Simulation summary

At the r²SCAN level, Ti2AlSi3 [Amm2, No. 38] shows a volume of 14.5 Å³ per atom.
At the r²SCAN level, Ti5AlSb3 [Cmcm, No. 63] shows a volume of 18.5 Å³ per atom.
At the r²SCAN+U level, Co2O3 [I41/amd, No. 141] shows a volume of 9.8 Å³ per atom.
According to r²SCAN, Hf4SeS [P4mm, No. 99] has a volume of 20.0 Å³ per atom.
At the r²SCAN level, inverse spinel Mg2SnO4 [Imma, No. 74] shows a volume of 11.5 Å³ per atom.
At the GGA-PBEsol level, ScTi4N4 [C2/m] shows a volume of 10.7 Å³ per atom.
According to r²SCAN, FeNiP6 [Pna21, No. 33] has a volume of 14.0 Å³ per atom.
In the lab, ZrSi (Cmcm) shows a volume of 17.49 Å³/atom (diffraction). At the r²SCAN level, ZrSi [Fm-3m, No. 225] shows a volume of 19.7 Å³ per atom.
According to r²SCAN, Hf7Rh2B11 [Cmcm] has a volume of 11.1 Å³ per atom.
According to r²SCAN, Nd2Fe9Al8 [R-3m] has a volume of 15.0 Å³ per atom.
According to r²SCAN, Zr2TaWC4 [R-3m, No. 166] has a volume of 11.7 Å³ per atom.
At the r²SCAN level, PbBe4HfO7 [P63mc, No. 186] shows a volume of 9.4 Å³ per atom.
According to r²SCAN+rVV10, CsTa3Te3 [P21/m, No. 11] has a volume of 30.7 Å³ per atom.
At the r²SCAN+rVV10 level, LiRuGaSn [F-43m] shows a volume of 15.2 Å³ per atom.
According to r²SCAN+rVV10, Ba6SnO2 [C2/m, No. 12] has a volume of 41.0 Å³ per atom.
According to HSE, AcWN3 [P41] has a volume of 13.4 Å³ per atom.